Simulation summary

compound, space group, observed, theory, calculated band-gap energy [eV]
zinc-blende BeSe, No. 216, "band gap 4.3 eV (adamantine, 300 K)", LDA, 2.40
tetragonal LaAuAl₃, No. 107, "band gap 0 eV (a metal, no gap)", r²SCAN, 0.00